First-principles data

crystal  symmetry  system  functional  result  measured
1T-TiSe₂  -  -1.5% uniaxial strain along [1-100]  vdW-DF  calculated electronic band gap 0.0 eV  unstrained TiSe2 (P-3m1): band gap 0.07 eV
Kr  Fm-3m  at 4.5 GPa  DFT (LDA)  calculated smallest direct gap 7.232 eV  Kr (solid, Fm-3m) at ambient pressure: band gap 11.6 eV (single crystal)
SrCuTeF  P4/nmm, tetragonal  -  HSEsol  me* 0.32 m_e  -
AsSeBr  P3m1, trigonal  -  rev-vdW-DF2  lowest zone-centre optic mode frequency (negative when imaginary) 87.00 cm^-1; strong-absorption onset (α = 10 μm⁻¹) 1.522 eV; power reflection coefficient at 589 nm 45.03 %; refractive index at 589 nm 4.775; k (589 nm) 1.183; refractive index at 193 nm 0.720  -